{"formula": "SnTiSr2O6", "sg": "Pmm2", "case": "under 7.5 GPa", "xc": "r2SCAN+D3(BJ)-ATM", "atomic volume [Å^3/atom]": 12.1}
{"formula": "fcc Ti", "expt.": "Ti (P63/mmc): volume 17.64 Å³/atom (diffraction)", "xc": "revPBE", "atomic volume [Å^3/atom]": 17.8}